Li₂SnTe₃ [Cm], Imm2 order; DFT (r2SCAN); atomic volume: 33 A^3/atom
Ga₇N₂P₂As₃ [Cm]; r2SCAN+rVV10; atomic volume: 18 A^3/atom
MgSc2O4 [Cmce]; DFT (r2SCAN); atomic volume: 11 A^3/atom
VAsSiO [Pmma]; PET-OMat-S (machine-learned potential); atomic volume: 15 A^3/atom
TiNi₂Si₆ [Immm], -2% biaxial strain in the (010) plane; DFT (r2SCAN); atomic volume: 14 A^3/atom
BaCo₂Ge [P6₃/mmc]; SevenNet-l3i5 (machine-learned potential); atomic volume: 21 A^3/atom
CaGdPTe [R3m]; hybrid DFT (HSE06); atomic volume: 28 A^3/atom
Li₂AuSb [F-43m], -0.75% uniaxial strain along [110]; DFT (LDA); atomic volume: 17 A^3/atom [experiment: unstrained Li2AuSb (F-43m): volume = 16.71 Å³/atom (diffraction)]